First-principles data

Task: estimate the DFT-r2SCAN result for RbNa$_{2}$BO$_{3}$ (No. 59).
Answer: volume 13.6 Å³ per atom
Experiment gives it a volume of 13.81 Å³/atom (diffraction).

Task: estimate the DFT-r2SCAN result for BaRuF$_{6}$ (No. 166).
Answer: volume 14.6 Å³ per atom

Q: What does DFT-r2SCAN give for calcium tellurite (No. 4)?
A: The volume is 17.2 Å³ per atom.
In the lab, it shows a volume of 17.48 Å³/atom (diffraction).

Task: estimate the DFT-r2SCAN result for Cu$_{2}$InF$_{6}$ (No. 58).
Answer: volume 13.7 Å³ per atom